Simulation summary

CsSrBiBr6 (P-31c) / HSE06 / calculated lowest direct band-gap energy E_dir: 4.682 eV / hole conductivity effective mass (directional harmonic mean): 6.543 m₀
C6H3I2NSe3 (P-1), +1.5% uniaxial strain along [010] / optPBE-vdW / calculated lowest direct band-gap energy E_dir: 0.508 eV
Cs2TaOBr5 (I4mm), at p = 3 GPa / ωB97X / calculated lowest direct band-gap energy E_dir: 7.711 eV
barium diphosphate (Ba2P2O7) (C2/m) / HSE06 / calculated lowest direct band-gap energy E_dir: 6.739 eV
Mg2AlBiO6 (R3), -0.8% biaxial strain in the (0001) plane / HSEsol / calculated lowest direct band-gap energy E_dir: 3.325 eV
C2H6Zn (P21/c), at p = 2 GPa / DD-r2SCANH / calculated lowest direct band-gap energy E_dir: 7.151 eV
C2Br3N (P21/c), at p = 1.5 GPa / B3LYP / calculated lowest direct band-gap energy E_dir: 4.778 eV
RbLiSiF6 (P312) / r2SCANh / calculated lowest direct band-gap energy E_dir: 9.069 eV
Cd2SeTe (R3m), lattice fixed to that of Hg2SeTe / LDA (remark: doubtful: the gap is so narrow that the bands may be crossed or inverted) / calculated lowest direct band-gap energy E_dir: 0.122 eV
calcium ferrite-type CaAl2O4 (Pnma), +3% biaxial strain parallel to (001), zero out-of-plane strain / r2SCANh / calculated lowest direct band-gap energy E_dir: 6.516 eV
strontium hexafluorozirconate (SrZrF6) (Fm-3m) / LDA / calculated lowest direct band-gap energy E_dir: 6.911 eV
Ga4AlInN6 (Cmmm), -1.6% uniaxial strain along [001] / HSE06 / calculated lowest direct band-gap energy E_dir: 2.578 eV / energy relative to the unstrained structure: 2.150 meV per atom / uniaxial tensile stress (negative in compression): -4.344 GPa
carbon dioxide (CO2) (P6322) / LDA / calculated lowest direct band-gap energy E_dir: 5.712 eV
B6As5Sb (Cm), +1% biaxial strain in the (001) plane / HSE12s / calculated lowest direct band-gap energy E_dir: 1.632 eV
orthorhombic bismuth(III) selenide / TASK / calculated lowest direct band-gap energy E_dir: 1.853 eV [observed: Bi2Se3 (tetradymite, R-3m): band gap 0.27 eV (298 K)]
gallium sesquisulfide (Ga2S3) (I41md), -2% axial strain in the [001] direction / r2SCAN / calculated lowest direct band-gap energy E_dir: 3.148 eV [observed: unstrained Ga2S3 (monoclinic, Cc): band gap 3.05 eV (single crystal, 300 K, thermoreflectance)]